First-principles data

AlN (P42/mnm) / mTASK / theoretical bandgap energy 5.80 eV [measured: AlN (hexagonal): band gap = 6.2 eV (300 K, direct)]
WV (Pm-3m) / r2SCAN / theoretical bandgap energy 0.00 eV
Ba2SrCaC4O12 (Pm) / mBEEF / theoretical bandgap energy 5.48 eV
Si (Ia-3), -1.5% uniaxial strain along [001] / TPSS / theoretical bandgap energy 0.00 eV [measured: unstrained Si (Ia-3): band gap = 0.03 eV (far-infrared transmission)]
SrPdAuSi2 (I-4m2), -2.4% uniaxial strain along [110] / HSE06 / theoretical bandgap energy 0.00 eV
TaAuNi2 (I4/mmm) / HSE06 / theoretical bandgap energy 0.00 eV
ScNaTe2 (R3m), on the lattice of ScAgTe2 / B1WC / theoretical bandgap energy 1.88 eV [measured: unstrained ScNaTe2 (R-3m): band gap = 1.2 eV (powder, optical absorption)]
Ag2ScF5 (Immm), at 6 GPa / HSE12s / theoretical bandgap energy 3.80 eV